- TaW3 in Fm-3m: HSE06 hybrid DFT calculated band gap 0.0 eV
- chalcopyrite CuBS₂: DFT (PBEsol) calculated band gap 1.6 eV [expt.: band gap = 3.61 eV (powder, UV-Vis diffuse reflectance)]
- tetragonal cerium tin oxide CeSnO₄ in #123, 1 + 1 superlattice: r2SCANh calculated band gap 2.0 eV
- ScInTeSe in Pc, 2 + 2 superlattice: HSE06 hybrid DFT calculated band gap 0.4 eV
- orthorhombic calcium cerium sulfide CaCe₃S₄ in #65: r2SCAN meta-GGA calculated band gap 0.0 eV
- InBi in P4/nmm: HSE06 hybrid DFT calculated band gap 0.0 eV
- monoclinic Mo₃WTe₂S₂Se₄ in #6, 2 + 2 superlattice: HSE06+D3 (remark: doubtful: two programs disagree under rev-vdW-DF2) calculated band gap 0.9 eV
- AgAuP2O4 in Pm, 2 + 2 superlattice: HLE17 calculated band gap 1.0 eV
- orthorhombic intermetallic MoWPt₄ in #59, 2 + 2 superlattice: r2SCAN meta-GGA calculated band gap 0.0 eV
- monoclinic intermetallic Sc₃CuPt in #10, 1 + 1 superlattice: WC calculated band gap 0.0 eV
- tetragonal barium strontium magnesium silicide BaSrMg₂Si₂ in #99: r2SCAN meta-GGA calculated band gap 0.0 eV
- orthorhombic intermetallic V₁₀PtRh in #47, 1 + 1 superlattice: v2-sregTM calculated band gap 0.0 eV
- monoclinic BaCaZrPbO₆ in #8, 1 + 1 superlattice: HSE06 hybrid DFT calculated band gap 3.6 eV
- rhombohedral aluminum gallium nitride AlGaN₂ in #160, 1 + 1 superlattice: DFT (PBEsol) calculated band gap 2.7 eV
- tetragonal intermetallic HfVFeNi in #99: PBEsol+DMFT calculated band gap 0.0 eV
- tetragonal Au₂ZnGeTe₄ in #82: WC calculated band gap 0.0 eV
- Hf2CSe in R3m: HSE03 calculated band gap 0.0 eV
- tetragonal magnesium zinc oxide MgZnO₂ in #123, 1 + 1 superlattice: HSE06 hybrid DFT calculated band gap 3.4 eV [expt.: MgZnO2 (alloy, P63mc): band gap = 4.5 eV (film)]
- orthorhombic Sn₂Ge₂SPoTe₂ in #42, 1 + 1 superlattice: HSE06 hybrid DFT calculated band gap 0.2 eV
- rhombohedral intermetallic V₃Cr₃Sn₂ in #155, 1 + 1 superlattice: r2SCAN-L calculated band gap 0.0 eV
- orthorhombic intermetallic RhPt₂Al₂ in #65: WC calculated band gap 0.0 eV
- orthorhombic intermetallic Ba₂Ca₂Mg₃Cd in #69, 1 + 1 superlattice: HSE06 hybrid DFT calculated band gap 0.0 eV
- orthorhombic intermetallic CoPt₂NiAl₄ in #47: optB88-vdW calculated band gap 0.0 eV
- rhombohedral Y₁₀CP in #166, 1 + 1 superlattice: r2SCAN meta-GGA calculated band gap 0.0 eV